Simulation summary

1. Sr3AsClBr2 (space group P4/mmm): MS-B86bl formation energy from the elements -1.94 eV/atom
2. HfZnO3 (space group R3c): MACE-MPA-0+D3(BJ) (machine-learned potential) volume 11.7 Å³ per atom
3. MgB2SiN4 (space group I-42m): DFT (PBEsol) (remark: without LO-TO splitting) highest-frequency Γ mode without LO–TO splitting 940 cm-1
4. ordered AlAs0.75Sb0.25 (space group Pmm2), +1% biaxial strain in the (001) plane: DD-r2SCANH calculated E_gap 1.63 eV
5. ZnLiCsSe2 (space group I-4m2), on the lattice of CsLiZnS2: DFT (PBEsol) lowest Γ-point phonon frequency excluding acoustic modes (imaginary reported as negative) 81.22 cm-1, one-third of the trace of the high-frequency dielectric tensor 5.709, static refractive index n(0) averaged over directions 2.389, signed birefringence (nε − nω) -0.107
6. ordered Mg0.25Zn0.75O (space group Pmm2): DFT (PBEsol) calculated E_gap 1.15 eV [measured: Mg0.25Zn0.75O (alloy, P63mc): band gap 3.83 eV (film, optical absorption)]
7. PbGe3Si (space group Imm2): PET-OMAD-S (machine-learned potential) Voigt–Reuss–Hill shear modulus 21.89 GPa, aggregate Young's modulus Y (VRH) 57.92 GPa, Voigt-Reuss-Hill Poisson ratio ν_VRH 0.323, longitudinal sound velocity vl (polycrystalline) 3.759 km/s, aggregate shear-wave velocity VS 1.921 km/s, θD^el 218.0 K
8. Al3Cr (space group I4/mmm): DFT (PBEsol) (remark: not the ground state) lowest Γ-point phonon frequency excluding acoustic modes (imaginary reported as negative) 220.8 cm-1